Computed values

compound; space group; case; theory; remark; result; lab value
C4H16Cl6N2Pt; Immm, #71; -1.6% [100] uniaxial strain; DFT (LDA); -; theoretical band-gap energy 1.99 eV; -
C6CrMo2NbW2; Cm, #8; biaxial ε∥ = -1.2%, (001) plane; PET-OMAD-S (machine-learned potential); -; "strain energy 6.886 meV per atom; direction-averaged in-plane stress σip (positive for tension) -9.194 GPa"; -
As2P3TeY6; C2/m, #12; -; DFT-PBEsol; -; lowest zone-centre optic mode frequency (negative when imaginary) 74.53 cm^-1; -
HgS3TeZn3; P3m1, #156; -; DFT-r2SCAN; -; formation enthalpy -0.61 eV/atom; -
MgZn3O4; Pm; -0.75% uniaxial strain along [001]; DFT-r2SCAN; -; theoretical band-gap energy 1.80 eV; MgZn3O4 (alloy, P63mc): band gap = 3.83 eV (film, optical absorption)
ZrCrAl6; P4/mmm; -; DFT-HSE06; doubtful: it includes the strain energy of another functional's geometry; formation enthalpy -0.33 eV/atom; -
Ag3P11; Cm, #8; -; DFT-HSE06; -; V/N 20.6 Å³ per atom; volume = 20.31 Å³/atom (diffraction)
Ag3CuS2; I41/a, #88; biaxial ε∥ = +1.6%, (001) plane; DFT-HSE06; doubtful; imaginary part of the refractive index at 589 nm 0.071; -
PSc; P63/mmc, #194; initialized in the NiAs-type phase; AM05; -; "N(E) within ~0.2 eV of EF 0.177 states/eV per atom; ⟨vF⟩ 5.073 10⁵ m/s"; -
AlB2-type Si2Y; -; -; DFT-PBEsol; -; V/N 18.6 Å³ per atom; volume = 17.71 Å³/atom (diffraction)
D022 VPt3; I4/mmm; -3% uniaxial strain along [001], other dimensions held; TM; -; "N(E) within ~0.2 eV of EF 0.905 states/eV per atom; ⟨vF⟩ 3.108 10⁵ m/s; degree of spin polarisation around EF 32.92 %; maximum local spin moment 0.563 Bohr magnetons"; unstrained VPt3 (phase not stated): ordered moment = 1 μB (for V, 1.7 K, atomically ordered)
Cu2SnTe3; Cmc21; -; DFT-r2SCAN; -; formation enthalpy -0.16 eV/atom; Cu2SnTe3 (phase not stated): formation enthalpy = -118.7 kJ/mol (298 K, EMF)
CH3Br; P21/c, #14; -; SOGGA11; doubtful; directional harmonic mean hole mass ⟨1/mh*⟩⁻¹ 4.147 m_0; -
HfO; P-62m, #189; -3% [11-20] uniaxial strain; DFT-HSE06; -; V/N 12.2 Å³ per atom; -
BiGeScTe4; -; atomically thin sheet; DFT-r2SCAN; -; directional harmonic mean hole mass ⟨1/mh*⟩⁻¹ 0.421 m_0; -
BaSrRhH5; Imm2; +2.4% uniaxial strain along [100]; vdW-DF-cx; -; "strain energy 1.279 meV per atom; σ_uniaxial (tensile > 0) 1.148 GPa"; -
As2B5P2Sb; R3m, #160; -; GFN1-xTB (tight binding); without LO-TO splitting; highest optical phonon frequency at Γ 783 cm^-1; -
Co3B2; P4/mbm; at 6 GPa; DFT-PBEsol; -; "cell parameter a 5.115 Å; c 3.022 Å; density ρ 8.332 g/cm^3; mean nearest-neighbour distance 1.976 Å; average first-shell bond length around the Co site 2.108 Å"; -
AgMoPt; Cmmm, #65; -; PET-OMat-S (machine-learned potential); without LO-TO splitting; highest optical phonon frequency at Γ 208 cm^-1; -
BiO4Y; I41/amd, #141; biaxial ε∥ = -1.6%, (001) plane; DFT-PBEsol; -; V/N 15.1 Å³ per atom; -
BaBrCaP; R-3m, #166; -; DFT-PBEsol; -; formation enthalpy -1.58 eV/atom; -
AgIn2Sc; Fm-3m, #225; -; DFT-PBEsol; -; "density ρ 7.745 g/cm^3; mean nearest-neighbour distance 2.986 Å; cell parameter a 6.896 Å; In-site bond length averaged over the 8 nearest neighbours 2.986 Å"; -
MoCo3Si4; R3; -; GFN1-xTB (tight binding); -; V/N 13.1 Å³ per atom; -
AgCd2GaTe4; I-42m, #121; -; DFT-r2SCAN; -; directional harmonic mean hole mass ⟨1/mh*⟩⁻¹ 0.220 m_0; -